compound	symmetry	system	expt.	functional	remark	result
SnInCu	I4̄m2, #119	-	-	PET-OMAD-S (machine-learned potential)	-	volume per atom 21.0 Å³/atom
ZnBaO₂	P3₁21, #152	-	volume 16.84 Å³/atom (diffraction)	HSE	-	volume per atom 16.9 Å³/atom
CoCa₈	Fm3̄m, #225	uniaxial strain ε = -0.75% along [110]	-	r²SCAN	-	volume per atom 38.2 Å³/atom
Hf₄S₆SeTe	P3m1, #156	-	-	DFT-LDA	doubtful: it includes the strain energy of another functional's geometry	formation energy -1.53 eV/atom
Hg₂CdMgSe₄	Pmm2, #25	-	-	r²SCAN	-	bulk modulus B_0 50 GPa
CaGeAs2	I-42d	-	-	OFR2	-	average electron effective mass 0.43 m0
SnHf₃Se₈	R3̄m, #166	-	-	r2SCAN+D3(BJ)	-	volume per atom 26.0 Å³/atom
InGa3Sb3As7	R3m	-	-	r²SCAN	doubtful: it relaxed to a cell whose proportions differ from the given one's by over 8%	volume per atom 29.3 Å³/atom
MoKCs₂F₆	Fm3̄m, #225	-	-	optPBE-vdW	-	Voigt–Reuss–Hill shear modulus 18.05 GPa; aggregate Young's modulus Y (VRH) 46.53 GPa; elastic stiffness coefficient c11 77.38 GPa; elastic stiffness coefficient c12 16.48 GPa; elastic stiffness coefficient c44 12.54 GPa; largest atomic spin magnetic moment 2.536 μ_B
beta-Mg₂P₂O₇	-	-	-	r²SCAN	-	average electron effective mass 0.47 m0
RuVCoGa	F-43m	on the lattice of RuFeCoGa	unstrained RuVCoGa (alloy, Pm-3m): saturation moment per atom 0.21 μB (5 K, VSM magnetisation isotherm up to 40 kOe)	DFT-LDA	-	magnetic moment per atom 0.20 μB/atom
Ag₃Rb₂FrSb₂	R3̄m, #166	-	-	PET-MAD-S 1.6 (machine-learned potential)	-	volume per atom 35.6 Å³/atom